Compound & Symmetry & measured & Theory & Volume [Å³/atom] \\
\hline
LiNaSe & Pnma, #62 & - & r2SCAN+rVV10 & 19.2 \\
PtY₂Se & P6₃/mmc, #194 & - & r2SCAN meta-GGA & 24.4 \\
AlSmSrO₄ & I4mm, #107 & - & r2SCAN meta-GGA & 12.1 \\
SnGeO4 & Cmmm & - & r2SCAN meta-GGA & 10.7 \\
Co₄YB & P6/mmm, #191 & volume 12.54 Å³/atom (diffraction) & r2SCAN meta-GGA & 12.3 \\
RhMg₁₁La & C2/m, #12 & - & r2SCAN meta-GGA & 22.6 \\
ZnRh & Pm3̄m, #221 & - & r2SCAN meta-GGA & 13.3 \\
Cd₄TeS₃ & R3m, #160 & - & HSE06 hybrid DFT & 27.7 \\
CaNb3O6 & Immm & - & r2SCAN meta-GGA & 12.2 \\
ULi₂S₃ & C2/m, #12 & - & r2SCAN meta-GGA & 20.1 \\
TaCoNi2 & Pmmn & - & r2SCAN meta-GGA & 12.0 \\
Hf6PtC4 & C2/m & - & HSE06 hybrid DFT & 15.4 \\